Formula & Space group & expt. & Functional & Volume per atom [Å^3/atom] \\
\hline
Al4SiO8 & C2/m & - & MACE-MPA-0 (machine-learned potential) & 9.8 \\
Fe & Fm-3m & volume = 11.58 Å³/atom (diffraction) & PET-OMat-S (machine-learned potential) & 10.3 \\
Pb$_2$ZrTiO$_6$ & I4mm & - & DFT-PBE & 14.1 \\
Ga$_3$PAsSb & P3m1 & - & SevenNet-l3i5 (machine-learned potential) & 24.5 \\